First-principles data

Q: What does a thermal average over PBEsol's bands (fitted to HSE06's, with spin-orbit coupling) give for BeCd3Se4 (#215)?
A: The conductivity effective mass of holes from the HSE06 band structure is 1.212 m_0.

Task: estimate the r2SCAN with the gap of HSE06, with independent particles result for Sr3As4 (#43).
Answer: highest principal refractive index n_max (1310 nm) 3.68

Q: What does DFT-HSE06 give for zinc-blende AlAs (F-43m)?
A: The ΔHf is -0.61 eV/atom.
As measured, it has a formation enthalpy of -120 kJ/mol, or -0.61 eV/atom (298 K, thermochemical tables).

Q: What does DFT-r2SCAN give for a (11-24) slab of Sr3BO3P (#194)?
A: The specific surface energy is 0.90 J m-2.